{"compound": "Rb2Ag2ZrSe4", "space_group": "C222", "system": "under 4 GPa pressure", "method": "HSE06", "volume [Å³/atom]": 27.1}
{"compound": "ordered SrMn2Si1.5Ge0.5", "space_group": "Amm2", "system": "under 4 GPa pressure", "method": "PBEsol", "volume [Å³/atom]": 16.5}
{"compound": "BaInAlO4", "space_group": "I4mm", "method": "vdW-DF-cx", "volume [Å³/atom]": 13.1}
{"compound": "SiMnSe4", "space_group": "C2/m", "method": "r2SCAN+rVV10", "volume [Å³/atom]": 21.4}
{"compound": "H4FeO2Cl2", "space_group": "C2/m", "method": "vdW-DF-cx", "volume [Å³/atom]": 11.4, "experiment": "volume 12.06 Å³/atom (diffraction)"}
{"compound": "yttrium titanium tantalum oxide", "space_group": "P-31c", "method": "LDA", "volume [Å³/atom]": 12.0}
{"compound": "Bi4Se3", "space_group": "R-3m", "method": "PBEsol", "volume [Å³/atom]": 29.6, "experiment": "volume 30.08 Å³/atom (diffraction)"}
{"compound": "ordered Cd0.6Hg0.4S0.8Se0.2", "space_group": "I-4m2", "method": "LDA", "volume [Å³/atom]": 24.5}
{"compound": "IrPt5", "space_group": "C2/m", "system": "under 16 GPa pressure", "method": "PET-MAD-S 1.6 (machine-learned potential)", "volume [Å³/atom]": 14.3}
{"compound": "ordered In0.5GaAl0.5PN", "space_group": "P2", "system": "uniaxial strain ε = -1% along [010]", "method": "r²SCAN", "volume [Å³/atom]": 16.3}
{"compound": "ZrTa2CrC4", "space_group": "R3m", "method": "PBEsol", "volume [Å³/atom]": 10.7}
{"compound": "CaAuCd3", "space_group": "I4mm", "method": "PET-OMat-S (machine-learned potential)", "volume [Å³/atom]": 25.0}
{"compound": "RhPtNiGa", "space_group": "F-43m", "system": "+2.25% biaxial strain in the (110) plane", "method": "LDA", "volume [Å³/atom]": 13.1}
{"compound": "SnZrS2Se2", "space_group": "C2/m", "method": "optB88-vdW", "volume [Å³/atom]": 24.9}
{"compound": "ordered Ba0.25Sr0.75Se0.25Te0.75", "space_group": "Amm2", "system": "ε_biax = +1% in the (010) plane", "method": "HSE06", "volume [Å³/atom]": 37.9}
{"compound": "CaSb2O4", "space_group": "I4/mmm", "method": "PBEsol", "volume [Å³/atom]": 14.8}